Computed values

Mg2TeSe (P4/mmm), 1 + 1 superlattice | r2SCAN meta-GGA | calculated bandgap energy 1.28 eV
half-Heusler NbIrGe (F-43m) | PBEsol+DMFT | calculated bandgap energy 0.64 eV
TiRhAl4 (No. 65) | HISS+SOC | calculated bandgap energy 0.00 eV
CaF2-type NiSi2 | HSE06 hybrid DFT | calculated bandgap energy 0.00 eV
NaBiO2 (No. 15) | HSE06 hybrid DFT | calculated bandgap energy 1.81 eV
B19 WIr, +1.6% biaxial strain in the (001) plane | TM | calculated bandgap energy 0.00 eV
Ag6TeO6 (No. 148) | HISS+SOC | calculated bandgap energy 1.84 eV
wolframite-type InVO4 (No. 13) | PBEsol+DMFT | calculated bandgap energy 2.40 eV
KTiO3 (C2/m), on the lattice of KHfO3 | HSEsol+SOC | calculated bandgap energy 3.15 eV
RuW3CN3 (No. 187) | HSE12 | calculated bandgap energy 0.00 eV
W4C3 (No. 160) | HSE12 | calculated bandgap energy 0.00 eV
HfZrMoZn (No. 99) | GGA-PBEsol | calculated bandgap energy 0.00 eV
ZrMoSe2Te2 (No. 156) | HSE06 hybrid DFT | calculated bandgap energy 0.00 eV
TiCoAl2 (No. 65) | MS0 | calculated bandgap energy 0.00 eV
Li2AuH5 (No. 107) | CAM-B3LYP | calculated bandgap energy 3.55 eV
ordered Ti0.25Hf0.25Zr0.5 (No. 65) | WC | calculated bandgap energy 0.00 eV
Li4NiZn3 (No. 123) | HSE06 hybrid DFT | calculated bandgap energy 0.00 eV
NiAgGaAl (No. 216) | HSE12s | calculated bandgap energy 0.00 eV
TeSe3O8 (No. 40) | DSH | calculated bandgap energy 5.84 eV
Zn4SSe2Te (Pmm2) | HSE06 hybrid DFT | calculated bandgap energy 2.13 eV
YAlN2 (No. 156), -1.5% biaxial strain in the (10-10) plane | HSE06 hybrid DFT | calculated bandgap energy 2.93 eV
ScVO4 (No. 13), -2.4% uniaxial strain along [010] | r2SCANh | calculated bandgap energy 3.04 eV; vs experimental value: unstrained ScVO4 (I41/amd): optical gap = 3.49 eV (77 K, lowest band of the luminescence excitation spectrum)
HfGeS2 (No. 166), on the lattice of HfSnS2 | HSE06 hybrid DFT | calculated bandgap energy 0.00 eV
La2TaNbO8 (No. 8) | evGW0@r2SCAN | calculated bandgap energy 4.93 eV
ZrTi3C2S2 (P3m1) | revTPSS | calculated bandgap energy 0.00 eV
MnRh4 (No. 87) | DFT-LDA (remark: not the ground state) | calculated bandgap energy 0.00 eV
V2CGe (No. 160) | HSE06 hybrid DFT | calculated bandgap energy 0.00 eV; vs experimental value: V2CGe (MAX phase, P63/mmc): band gap = 0 eV (a metal, no gap)
Li2BaCaSb2 (No. 164), on the lattice of Li2BaCaAs2 | r2SCANh | calculated bandgap energy 0.80 eV
RbAlPH (No. 186), -3% biaxial strain in the (0001) plane | HSE06 hybrid DFT | calculated bandgap energy 2.76 eV
ZnGa2GeN4 (No. 25) | rMGGAC | calculated bandgap energy 1.09 eV; vs experimental value: ZnGa2GeN4 (alloy, P63mc): band gap = 3.02 eV
Cu2PbCl6 (R3) | HSE06+D3(BJ) (remark: doubtful) | calculated bandgap energy 0.88 eV
BaHgF4 (P4/mmm) | DFT-LDA | calculated bandgap energy 2.17 eV